## tetragonal Pd₉CuSn₂ in P4/mmm, no. 123, uniaxial [110] strain of +2%, laterally clamped
GGA-PBEsol results
computed bandgap energy: 0.0 eV

## tetragonal Co₄Pt₃ in I4/mmm, no. 139
GGA-PBEsol results
remark: doubtful: the cell is unstable against strain in DFT
G_Hill: 117.8 GPa
Young's modulus (Voigt–Reuss–Hill average): 306.2 GPa
elastic stiffness c11: 464.9 GPa
elastic stiffness c12: 125.2 GPa
elastic stiffness c13: 196.3 GPa
elastic stiffness c33: 339.0 GPa

## orthorhombic CdZnSnO₄ in Pmma, no. 51, -3% uniaxial strain parallel to [001]
r²SCAN results
atomic volume: 13 Å3/atom

## monoclinic HfZr₂VTe₈ in P2/m, no. 10
r2SCAN+D3(BJ) results
ΔE_f: -0.9 eV atom⁻¹

## WOBr2I2 in P1
r2SCAN+rVV10 results
CBM effective mass: 0.49 mₑ

## orthorhombic Cu₂Cd₂SSe₃ in Cmmm, no. 65
GGA-PBEsol results
D(E) averaged from about 0.2 eV below to about 0.2 eV above E_F: 0.488 states/eV per atom

## Cd5ZnSSe5 in P3m1, -3% biaxial strain in the (0001) plane
GLLB-SC results
computed bandgap energy: 1.3 eV

## cubic NaBaHfNbO₆ in F-43m, no. 216
SevenNet-0 (machine-learned potential) results
ΔE_f: -2.9 eV atom⁻¹

## MgGeAs2 in I-42d
PBEsol+SOC results
computed bandgap energy: 0.7 eV

## monoclinic C₂₈H₁₆N₂ in C2/c, no. 15
HSE06+D3 results
atomic volume: 10 Å3/atom
measured: volume 10.38 Å³/atom (190 K, diffraction)

## monoclinic NiCu in C2, no. 5
WC results
ΔE_f: 0.0 eV atom⁻¹

## Sb2Ga2SSe5 in P-3m1, -0.5% uniaxial strain along [11-20]
r2SCAN+D3(BJ) results
mean ε_trans: 0.131 %

## Lu3In5 in Cmmm
HSE results
lowest q = 0 optical phonon frequency ν_opt (minus sign if imaginary): 34.77 cm⁻¹

## TaFeNi2 in I4/mmm
GGA-PBEsol results
atomic volume: 12 Å3/atom

## triclinic HgZnSeTe in P1, no. 1, P1 site ordering, fraction of unlike pairs = 58%
GGA-PBEsol results
remark: doubtful: the gap is so narrow that the bands may be crossed or inverted
computed bandgap energy: 0.1 eV

## tetragonal Au₂PbSb in P4/mmm, no. 123
SevenNet-l3i5 (machine-learned potential) results
ΔE_f: 0.0 eV atom⁻¹

## tetragonal MgPdAu₆ in I4/mmm, no. 139
GGA-PBEsol results
computed bandgap energy: 0.0 eV

## tetragonal IrCo₈ in I4/mmm, no. 139
LDA results
D(E) averaged from about 0.2 eV below to about 0.2 eV above E_F: 1.525 states/eV per atom
DOS spin polarization near E_F: -24.60 %
maximum atom-resolved spin moment: 1.512 μB

## orthorhombic TiNbMoCu in Pmmm, no. 47
LAK results
D(E) averaged from about 0.4 eV below to about 0.4 eV above E_F: 0.817 states/eV per atom

## Ru in Fm-3m, +1% biaxial strain in the (111) plane
r²SCAN results
D(E) averaged from about 0.2 eV below to about 0.2 eV above E_F: 1.059 states/eV per atom
average band velocity magnitude at E_F: 6.958 10⁵ m/s
E(ε) − E(0): 5.942 meV/atom
average in-plane stress (tensile positive): 6.922 GPa

## monoclinic Ba₂Si₃O₈ in P2₁, no. 4, under biaxial strain of +1.5% in the (001) plane, other dimensions fixed
HSE results
CBM effective mass: 0.46 mₑ

## 4H-ZnS, biaxial ε_∥ = -0.5%, (11-20) plane
G0W0+BSE results
median photon energy hν for optical transitions: 6.224 eV

## monoclinic Ba₂BiAsO₂Te₃ in Cm, no. 8
GGA-PBEsol results
atomic volume: 28 Å3/atom

## triclinic C₆H₁₂N₂O₈ in P-1, no. 2, P = 4 GPa
PET-OMat-S+D3(BJ) (machine-learned potential) results
atomic volume: 8 Å3/atom
measured: C6H12N2O8 (P-1) at ambient pressure: volume 8.99 Å³/atom (120 K, diffraction)